First-principles data

1. KPrSiS$_4$ (P2$_1$, No. 4): r2SCAN+rVV10 shifted to the HSE06 gap long-wavelength limit of the optical refractive index n$_∞$ 2.17, electronic contribution to the dielectric constant 4.70, refractive index n (λ = 589 nm) 2.25, long-wavelength refractive-index anisotropy 0.069, refractive-index anisotropy at 589 nm 0.084, Abbe coefficient 20
2. BaCe2MnS5 (I4/mcm): r2SCAN shifted to the HSE06 gap long-wavelength limit of the optical refractive index n$_∞$ 2.42, electronic contribution to the dielectric constant 5.86, refractive index n (λ = 589 nm) 2.59, long-wavelength refractive-index anisotropy 0.032, refractive-index anisotropy at 589 nm 0.124, photon energy hν at the 1 per micron onset of direct absorption 2.28 eV
3. BaUZrO$_6$ (P$\bar{3}$1c, No. 163): r2SCAN shifted to the HSE06 gap long-wavelength limit of the optical refractive index n$_∞$ 1.93, electronic contribution to the dielectric constant 3.72, refractive index n (λ = 589 nm) 1.97, long-wavelength refractive-index anisotropy 0.144, refractive-index anisotropy at 589 nm 0.159, Abbe coefficient 30
4. BaAgZnF7 (P21/c): r2SCAN shifted to the HSE06 gap long-wavelength limit of the optical refractive index n$_∞$ 1.78, electronic contribution to the dielectric constant 3.18, refractive index n (λ = 589 nm) 1.90, long-wavelength refractive-index anisotropy 0.050, refractive-index anisotropy at 589 nm 0.081, photon energy hν at the 1 per micron onset of direct absorption 2.74 eV
5. PrNdCu$_2$O$_2$S$_2$ (P4mm, No. 99): r2SCAN shifted to the HSE06 gap long-wavelength limit of the optical refractive index n$_∞$ 2.48, electronic contribution to the dielectric constant 6.16, refractive index n (λ = 589 nm) 2.62, long-wavelength refractive-index anisotropy 0.119, refractive-index anisotropy at 589 nm 0.156, Abbe coefficient 13
6. norsethite BaMg(CO$_3$)$_2$ (R$\bar{3}$c, No. 167): r2SCAN shifted to the HSE06 gap long-wavelength limit of the optical refractive index n$_∞$ 1.64, electronic contribution to the dielectric constant 2.70, refractive index n (λ = 589 nm) 1.66, long-wavelength refractive-index anisotropy 0.161, refractive-index anisotropy at 589 nm 0.169, Abbe coefficient 69 [experiment: refractive index 1.519 (at 589 nm, along c, 298 K, immersion)]
7. TlPdI$_2$Br$_6$ (P1, No. 1): r2SCAN+rVV10 shifted to the HSE06 gap long-wavelength limit of the optical refractive index n$_∞$ 2.90, electronic contribution to the dielectric constant 8.40, refractive index n (λ = 589 nm) 2.76, long-wavelength refractive-index anisotropy 1.181, refractive-index anisotropy at 589 nm 1.247, photon energy hν at the 1 per micron onset of direct absorption 1.17 eV
8. GeAsP (P1, No. 1): r2SCAN+rVV10 shifted to the HSE06 gap long-wavelength limit of the optical refractive index n$_∞$ 3.39, electronic contribution to the dielectric constant 11.5, refractive index n (λ = 589 nm) 4.22, long-wavelength refractive-index anisotropy 0.296, refractive-index anisotropy at 589 nm 0.572, photon energy hν at the 1 per micron onset of direct absorption 1.72 eV
9. BiBSe3O9 (P21/c): r2SCAN shifted to the HSE06 gap + SOC long-wavelength limit of the optical refractive index n$_∞$ 2.01, electronic contribution to the dielectric constant 4.05, refractive index n (λ = 589 nm) 2.07, long-wavelength refractive-index anisotropy 0.078, refractive-index anisotropy at 589 nm 0.085, Abbe coefficient 25
10. CuInSb2Se5 (Cmc21): r2SCAN+rVV10 shifted to the HSE06 gap long-wavelength limit of the optical refractive index n$_∞$ 3.76, electronic contribution to the dielectric constant 14.1, refractive index n (λ = 589 nm) 5.04, long-wavelength refractive-index anisotropy 0.514, refractive-index anisotropy at 589 nm 1.474, photon energy hν at the 1 per micron onset of direct absorption 1.41 eV
11. RhTe$_6$Cl$_3$ (R$\bar{3}$c, No. 167): r2SCAN+rVV10 shifted to the HSE06 gap long-wavelength limit of the optical refractive index n$_∞$ 3.25, electronic contribution to the dielectric constant 10.6, refractive index n (λ = 589 nm) 4.19, long-wavelength refractive-index anisotropy 0.207, refractive-index anisotropy at 589 nm 0.369, photon energy hν at the 1 per micron onset of direct absorption 1.84 eV
12. BaLaAgTe$_3$ (Cmcm, No. 63): r2SCAN+rVV10 shifted to the HSE06 gap long-wavelength limit of the optical refractive index n$_∞$ 2.78, electronic contribution to the dielectric constant 7.70, refractive index n (λ = 589 nm) 3.19, long-wavelength refractive-index anisotropy 0.048, refractive-index anisotropy at 589 nm 0.043, photon energy hν at the 1 per micron onset of direct absorption 2.09 eV
13. Rb2TlCrF6 (Fm-3m): r2SCAN+U shifted to the HSE06 gap long-wavelength limit of the optical refractive index n$_∞$ 1.59, electronic contribution to the dielectric constant 2.51, refractive index n (λ = 589 nm) 1.61, Abbe coefficient 42, photon energy hν at the 1 per micron onset of direct absorption 6.09 eV, calculated blueshift of the absorption onset from the bandgap 0.50 eV
14. Na2HAt (P4/nmm): r2SCAN shifted to the HSE06 gap long-wavelength limit of the optical refractive index n$_∞$ 1.90, electronic contribution to the dielectric constant 3.61, refractive index n (λ = 589 nm) 1.97, long-wavelength refractive-index anisotropy 0.004, refractive-index anisotropy at 589 nm 0.008, Abbe coefficient 17
15. Cs$_2$CaPuI$_6$ (Fm$\bar{3}$m, No. 225): r2SCAN+rVV10 shifted to the HSE06 gap long-wavelength limit of the optical refractive index n$_∞$ 1.93, electronic contribution to the dielectric constant 3.73, refractive index n (λ = 589 nm) 1.91, photon energy hν at the 1 per micron onset of direct absorption 1.67 eV, calculated blueshift of the absorption onset from the bandgap 0.05 eV, photon energy hν at the 10 per micron onset of direct absorption 5.77 eV
16. BaIn$_2$Te$_4$ (Cccm, No. 66): r2SCAN+rVV10 shifted to the HSE06 gap long-wavelength limit of the optical refractive index n$_∞$ 2.74, electronic contribution to the dielectric constant 7.51, refractive index n (λ = 589 nm) 3.14, long-wavelength refractive-index anisotropy 0.271, refractive-index anisotropy at 589 nm 0.380, photon energy hν at the 1 per micron onset of direct absorption 2.52 eV
17. KAg$_2$AsCl$_6$ (R3, No. 146): r2SCAN+rVV10 shifted to the HSE06 gap long-wavelength limit of the optical refractive index n$_∞$ 1.99, electronic contribution to the dielectric constant 3.95, refractive index n (λ = 589 nm) 2.06, long-wavelength refractive-index anisotropy 0.031, refractive-index anisotropy at 589 nm 0.039, Abbe coefficient 19
18. Sb5(PO4)6 (P1): r2SCAN shifted to the HSE06 gap long-wavelength limit of the optical refractive index n$_∞$ 1.77, electronic contribution to the dielectric constant 3.15, refractive index n (λ = 589 nm) 1.82, long-wavelength refractive-index anisotropy 0.047, refractive-index anisotropy at 589 nm 0.066, photon energy hν at the 1 per micron onset of direct absorption 2.43 eV
19. C5A3 (Ca$_5$Al$_6$O$_{14}$): r2SCAN shifted to the HSE06 gap long-wavelength limit of the optical refractive index n$_∞$ 1.67, electronic contribution to the dielectric constant 2.80, refractive index n (λ = 589 nm) 1.69, long-wavelength refractive-index anisotropy 0.002, refractive-index anisotropy at 589 nm 0.003, Abbe coefficient 56
20. BaPoTeO$_6$ (P312, No. 149): r2SCAN shifted to the HSE06 gap + SOC long-wavelength limit of the optical refractive index n$_∞$ 2.03, electronic contribution to the dielectric constant 4.11, refractive index n (λ = 589 nm) 2.11, long-wavelength refractive-index anisotropy 0.154, refractive-index anisotropy at 589 nm 0.171, Abbe coefficient 16
21. TbCmV$_2$O$_8$ (I$\bar{4}$m2, No. 119): r2SCAN shifted to the HSE06 gap long-wavelength limit of the optical refractive index n$_∞$ 2.04, electronic contribution to the dielectric constant 4.14, refractive index n (λ = 589 nm) 2.09, long-wavelength refractive-index anisotropy 0.151, refractive-index anisotropy at 589 nm 0.162, Abbe coefficient 29
22. K$_2$Pd(NO$_3$)$_4$ (P2$_1$/c, No. 14): r2SCAN shifted to the HSE06 gap long-wavelength limit of the optical refractive index n$_∞$ 1.64, electronic contribution to the dielectric constant 2.70, refractive index n (λ = 589 nm) 1.67, long-wavelength refractive-index anisotropy 0.173, refractive-index anisotropy at 589 nm 0.194, Abbe coefficient 29
23. Cs5S3 (I4/m): r2SCAN+rVV10 shifted to the HSE06 gap long-wavelength limit of the optical refractive index n$_∞$ 1.95, electronic contribution to the dielectric constant 3.82, refractive index n (λ = 589 nm) 2.03, long-wavelength refractive-index anisotropy 0.042, refractive-index anisotropy at 589 nm 0.047, photon energy hν at the 1 per micron onset of direct absorption 2.99 eV
24. K$_2$NaGdF$_6$ (Fm$\bar{3}$m, No. 225): r2SCAN shifted to the HSE06 gap long-wavelength limit of the optical refractive index n$_∞$ 1.41, electronic contribution to the dielectric constant 1.98, refractive index n (λ = 589 nm) 1.41, Abbe coefficient 99, photon energy hν at the 1 per micron onset of direct absorption 8.36 eV, calculated blueshift of the absorption onset from the bandgap 0.31 eV
25. Na3La2US6 (C2/m, #12): r2SCAN shifted to the HSE06 gap long-wavelength limit of the optical refractive index n$_∞$ 2.39, electronic contribution to the dielectric constant 5.73, refractive index n (λ = 589 nm) 2.04, long-wavelength refractive-index anisotropy 0.385, refractive-index anisotropy at 589 nm 0.438, photon energy hν at the 1 per micron onset of direct absorption 1.26 eV
26. Ta$_2$FePdSn$_2$ (I$\bar{4}$2d, No. 122): r2SCAN shifted to the HSE06 gap long-wavelength limit of the optical refractive index n$_∞$ 4.44, electronic contribution to the dielectric constant 19.7, refractive index n (λ = 589 nm) 6.89, long-wavelength refractive-index anisotropy 0.006, refractive-index anisotropy at 589 nm 0.269, photon energy hν at the 1 per micron onset of direct absorption 1.75 eV
27. NH4Sb(PO4)F·H2O (P-1): r2SCAN+rVV10 shifted to the HSE06 gap long-wavelength limit of the optical refractive index n$_∞$ 1.67, electronic contribution to the dielectric constant 2.80, refractive index n (λ = 589 nm) 1.70, long-wavelength refractive-index anisotropy 0.093, refractive-index anisotropy at 589 nm 0.104, Abbe coefficient 40
28. RbCuInCl$_6$ (C2, No. 5): r2SCAN+rVV10 shifted to the HSE06 gap long-wavelength limit of the optical refractive index n$_∞$ 1.70, electronic contribution to the dielectric constant 2.88, refractive index n (λ = 589 nm) 1.73, long-wavelength refractive-index anisotropy 0.099, refractive-index anisotropy at 589 nm 0.120, Abbe coefficient 26
29. AlPuO$_3$ (Pm$\bar{3}$m, No. 221): r2SCAN shifted to the HSE06 gap long-wavelength limit of the optical refractive index n$_∞$ 2.16, electronic contribution to the dielectric constant 4.66, refractive index n (λ = 589 nm) 2.27, Abbe coefficient 7.3, photon energy hν at the 1 per micron onset of direct absorption 2.80 eV, calculated blueshift of the absorption onset from the bandgap 0.16 eV
30. RaEuHfSnO$_6$ (F$\bar{4}$3m, No. 216): r2SCAN shifted to the HSE06 gap long-wavelength limit of the optical refractive index n$_∞$ 1.96, electronic contribution to the dielectric constant 3.84, refractive index n (λ = 589 nm) 1.99, Abbe coefficient 40, photon energy hν at the 1 per micron onset of direct absorption 3.98 eV, calculated blueshift of the absorption onset from the bandgap 0.85 eV
31. Na$_3$RuBr$_7$ (Cm, No. 8): r2SCAN+rVV10 shifted to the HSE06 gap long-wavelength limit of the optical refractive index n$_∞$ 2.00, electronic contribution to the dielectric constant 4.00, refractive index n (λ = 589 nm) 2.24, long-wavelength refractive-index anisotropy 0.114, refractive-index anisotropy at 589 nm 0.198, photon energy hν at the 1 per micron onset of direct absorption 1.72 eV
32. CrSnSe$_3$ (R$\bar{3}$, No. 148): r2SCAN+rVV10 shifted to the HSE06 gap long-wavelength limit of the optical refractive index n$_∞$ 3.33, electronic contribution to the dielectric constant 11.1, refractive index n (λ = 589 nm) 3.94, long-wavelength refractive-index anisotropy 0.424, refractive-index anisotropy at 589 nm 0.122, photon energy hν at the 1 per micron onset of direct absorption 1.46 eV